Simulation summary

Calculations on ZrWMo4N6 (P3m1) with PET-MAD-S 1.6 (machine-learned potential) yield a volume of 10.4 Å³ per atom.
With GGA-PBEsol, we obtain for GaAlP2 (P3m1) a volume of 20.3 Å³ per atom.
With GGA-PBEsol, we obtain for HfSn3S8 (R-3m) (under biaxial strain of +1.5% in the (0001) plane) a volume of 23.5 Å³ per atom.
With GGA-PBEsol, we obtain for hexagonal GaP (under biaxial strain of +1.5% in the (0001) plane) a volume of 20.6 Å³ per atom. Measurements on unstrained GaP (F-43m) find a volume of 20.24 Å³/atom (diffraction).
With GGA-PBE, we obtain for rock-salt GaN (Fm-3m) a volume of 9.9 Å³ per atom. In experiments on GaN (P63mc), the volume is 11.52 Å³/atom (diffraction).
Calculations on TiAl (P-6m2) with rSCAN yield a volume of 16.5 Å³ per atom.
Calculations on YAl3N4 (C2/m) with GGA-PBE yield a volume of 10.2 Å³ per atom.
Calculations on CuAu-ordered Ga2AsSb (P-4m2) (under biaxial strain of +2.4% in the (001) plane) with r²SCAN+SOC yield a volume of 26.4 Å³ per atom.
With GGA-PBEsol, we obtain for Al2PAs (R-3m) a volume of 17.0 Å³ per atom.
Calculations on Zr3Ge3N8 (C2) with r²SCAN yield a volume of 12.8 Å³ per atom.
With GGA-PBE, we obtain for PtLiAu2 (P2/m) a volume of 16.4 Å³ per atom.
Calculations on SiBr4 (P21/c) with CHGNet 0.3.0+D3(BJ) (machine-learned potential) yield a volume of 31.1 Å³ per atom. As measured, SiBr4 (P21/c) has a volume of 33.91 Å³/atom (147 K, diffraction).
With MACE-MPA-0 (machine-learned potential), we obtain for ZrGe3O8 (C2/m) a volume of 10.6 Å³ per atom.
With PBEsol+D3(BJ), we obtain for Sr3NBi (Pm-3m) a volume of 26.7 Å³ per atom.
Calculations on MgCNi3 (Pm-3m) with SevenNet-0 (machine-learned potential) yield a volume of 11.1 Å³ per atom.
Calculations on beta-Ge3N4 (P6_3/m) with PBE+D3(BJ) yield a volume of 12.8 Å³ per atom.
Calculations on D022 TaAl3 with LDA yield a volume of 15.1 Å³ per atom. Measurements on it find a volume of 15.75 Å³/atom (293 K, diffraction).
Calculations on ZrTi6N7 (C2/m) (under biaxial strain of -1.6% in the (001) plane) with PET-OMAD-S (machine-learned potential) yield a volume of 9.5 Å³ per atom.
Calculations on KAu3S2 (C2/m) (+0.75% uniaxial strain along [001]) with PET-MAD-S 1.6 (machine-learned potential) yield a volume of 26.5 Å³ per atom.
With MACE-MPA-0 (machine-learned potential), we obtain for Mo5B6 (Cmmm) a volume of 10.0 Å³ per atom.
Calculations on Ga4N3As (R3m) with GGA-PBE yield a volume of 14.6 Å³ per atom.
With PET-OMat-S (machine-learned potential), we obtain for In2GaSb3 (P3m1) a volume of 34.4 Å³ per atom.
Calculations on In3ScO6 (R3) (under biaxial strain of -0.75% in the (0001) plane) with MACE-MPA-0+D3(BJ) (machine-learned potential) yield a volume of 12.6 Å³ per atom.
Calculations on TaWMo2Se8 (Pmm2) (under biaxial strain of +2% in the (010) plane) with PBE+D3(BJ) yield a volume of 20.7 Å³ per atom.